DFT results

Formula, Symmetry, System, Functional, Remark, Result, experiment
Bi2Sn2S5, P-3m1, -, HSE06, -, theoretical least direct gap 0.81 eV, -
triclinic ScPS4, No. 2, -, the Bethe-Salpeter equation (on r2SCAN's bands), -, total oscillator strength of the first bright exciton 0.18 per nm³; height of the lowest singlet exciton above the lowest triplet 78.2 meV; best-polarised oscillator strength of the first bright exciton 0.5 per nm³; binding energy of the lowest singlet exciton by the Bethe-Salpeter equation 0.463 eV; height of the first bright exciton above the lowest singlet 5 meV, -
tetragonal Ba3Sc2H2O5, No. 139, -, r2SCAN+rVV10, -, density 5.04 g/cm³; energy above competing phases -12 meV/atom; cohesive energy 5.69 eV/atom, -
orthorhombic Li2BeF4, No. 62, -, "r2SCAN, of the electrons alone, at long wavelengths", -, birefringence 0.011; refractive index 1.287, "Li2BeF4 (rhombohedral, R-3): size of the birefringence 0.006, refractive index 1.3"
trigonal Ge2SeCl2, No. 164, -, r2SCAN+D4, -, net moment 0.0 μB/atom, -
PbTiO3, Imma, no spin, r2SCAN, -, energy of formation -2.5 eV/atom, "PbTiO3 (P4mm): formation enthalpy -1194 kJ/mol (298 K, Kubaschewski's thermochemical tables)"
cadmium thiogallate (CdGa2S4), -, -, r2SCAN, -, density 3.95 g/cm³; energy above competing phases -30 meV/atom, density 4.03 g/cm³ (defect chalcopyrite)
sulvanite (Cu3VS4), -, -, HSE06, -, theoretical band gap 2.0 eV, "band gap 1.55 eV (powder, optical spectroscopy)"
tetragonal PrAu2Si2, No. 139, -, r2SCAN, 4f levels left out, theoretical band gap 0.0 eV, "band gap 0 eV (metallic, no gap)"
rhombohedral SiI3, No. 148, -, HSE06, -, theoretical least direct gap 3.85 eV, -
rhombohedral Pb5Po3Se2, No. 166, -, r2SCAN+rVV10, -, energy of formation -0.5 eV/atom, -
LiTiSiAs, P4/nmm, -, isotropic Eliashberg theory in PBEsol, -, superconducting temperature by isotropic Eliashberg theory 0.0 K, -